Calculated properties

* hexagonal PCl3 (P63): r2SCAN+D3(BJ) calculated minimum vertical band gap 4.410 eV
* monoclinic MgZnTi2O6 (Cm): PBEsol calculated minimum vertical band gap 3.641 eV
* monoclinic GaYN2 (Cm): HSE06@PBE calculated minimum vertical band gap 2.263 eV
* tetragonal Cu2ZnHfS4 (I-4), +2% uniaxial strain along [110]: PBEsol calculated minimum vertical band gap 1.616 eV
* tetragonal In2AlN3 (I-4m2), on the lattice of Ga2AlN3: r2SCAN calculated minimum vertical band gap 1.496 eV
* hexagonal GeSb4Te7 (P-3m1), +1% biaxial strain in the (0001) plane: PBE0@PBE (remark: doubtful: the step to a band edge, which was taken from another method's bands, may not hold here) calculated minimum vertical band gap 0.672 eV
* trigonal MgZn2S2Se (P3m1), at 4 GPa: GW (G₀W₀@PBE) calculated minimum vertical band gap 2.860 eV
* wurtzite GaN (P63mc): GW (G₀W₀@PBEsol) calculated minimum vertical band gap 2.848 eV; vs expt.: band gap 3.4 eV (hexagonal)
* trigonal In5GaSb6 (P3m1): B3LYP (remark: doubtful: the run may have ended in a false, metastable or unconverged electronic or spin state) calculated minimum vertical band gap 0.411 eV
* wurtzite MgTe (P63mc): HSE03 calculated minimum vertical band gap 3.080 eV; vs expt.: band gap 3.49 eV (β, wurtzite, direct)
* InGa3N4 (P3m1): PBE calculated minimum vertical band gap 0.618 eV; vs expt.: InGa3N4 (alloy, P63mc): band gap 2.55 eV (film, 105 nm, 295 K, optical transmission)
* Sc2GeSiO7 (Cm), -0.8% biaxial strain in the (001) plane: HSE06 calculated minimum vertical band gap 6.738 eV
* orthorhombic Pb2ScNbO6 (Amm2): r2SCAN calculated minimum vertical band gap 3.187 eV; vs expt.: Pb2ScNbO6 (alloy, Pm-3m): band gap 3.2 eV (optical absorption edge)
* monoclinic ordered Hf0.5Ti0.5O2 (Pc): PBE calculated minimum vertical band gap 3.038 eV
* tetragonal Ca2SnTiO6 (P4/mmm): vdW-DF-cx calculated minimum vertical band gap 2.507 eV
* rhombohedral BaAl2SnO6 (R32), at 3 GPa: HSE06@PBE calculated minimum vertical band gap 1.669 eV
* orthorhombic KLaHf2O6 (Amm2), at 2 GPa: PBE0@PBE calculated minimum vertical band gap 6.370 eV
* BaCaTi2O6 (Fm-3m), on the lattice of BaSrTi2O6: WC calculated minimum vertical band gap 1.740 eV
* half-Heusler TaFeSb (F-43m), -0.5% biaxial strain in the (001) plane: GW (G₀W₀@PBE) calculated minimum vertical band gap 1.066 eV
* monoclinic HfZr2SiO8 (P2/m), on the lattice of HfZr2TiO8: PBEsol calculated minimum vertical band gap 1.666 eV
* rhombohedral ordered Ga0.5In1.5O3 (R3): HSE06@PBE calculated minimum vertical band gap 2.973 eV
* TiMoS4 (P-6m2), +2.25% shear strain between [11-20] and [1-100]: GFN1-xTB (tight binding) (remark: doubtful: the gap is so narrow that the bands may be crossed or inverted) calculated minimum vertical band gap 0.421 eV
* WMo3S4Se4 (Cm), +4.5% uniaxial strain along [001]: PBE+D3(BJ) calculated minimum vertical band gap 1.258 eV
* BiInBr6, 2D sheet, +1.2% biaxial strain in its plane: HSE06 calculated minimum vertical band gap 4.091 eV
* rhombohedral ordered AlAs0.5Sb0.5 (R3m): LDA calculated minimum vertical band gap 0.400 eV
* zinc blende GaP, at 4 GPa: HSE06@PBE calculated minimum vertical band gap 2.884 eV; vs expt.: GaP (F-43m) at ambient pressure: smallest direct gap 2.74 eV (approximate)
* PbZnSe2, 2D sheet, +1.5% biaxial strain in its plane: LDA calculated minimum vertical band gap 0.951 eV
* rhombohedral BaMgSeTe (R3m), on the lattice of BaMgSTe: PBE calculated minimum vertical band gap 1.831 eV
* tetragonal KAlH4 (I-4m2): HSE06@PBE calculated minimum vertical band gap 5.125 eV
* trigonal TiO2 (P3121), -0.8% uniaxial strain along [1-100]: LDA calculated minimum vertical band gap 3.458 eV; vs expt.: unstrained TiO2 (anatase, I41/amd): smallest direct gap 3.5 eV
* hexagonal SiO2 (P6222), +1.5% uniaxial strain along [1-100], other dimensions held: HSE06@PBE calculated minimum vertical band gap 7.594 eV; vs expt.: unstrained SiO2 (P42/mnm): optical gap 8.75 eV (single crystal, 290 K, optical absorption threshold)
* orthorhombic ZrO2 (Pca21), +2.25% uniaxial strain along [001]: PBE0@PBE calculated minimum vertical band gap 6.640 eV; vs expt.: unstrained ZrO2 (monoclinic, P21/c): smallest direct gap 5.3 eV (electron energy loss spectroscopy)